Computed values

Task: estimate the r2SCAN+rVV10 result for rhombohedral Au3Tl3P2 [R-3m, rhombohedral].
Answer: enthalpy of formation -0.02 eV/atom

Q: What does a hybrid's calculation of manganese's light (HSE06 ΔSCF on r2SCAN+U's structure, scaled to measurement) give for MgCdBr4 [R-3m]?
A: The emission energy E_em of Mn²⁺ is 2.014 eV.

Task: estimate the DFT-HSE06 result for monoclinic Y2O2(TeO3) [P2_1/c, monoclinic].
Answer: calculated bandgap energy 4.80 eV

Q: What does r2SCAN+rVV10 give for tetragonal CdP2?
A: The magnetization M is 0.00 μ_B/atom.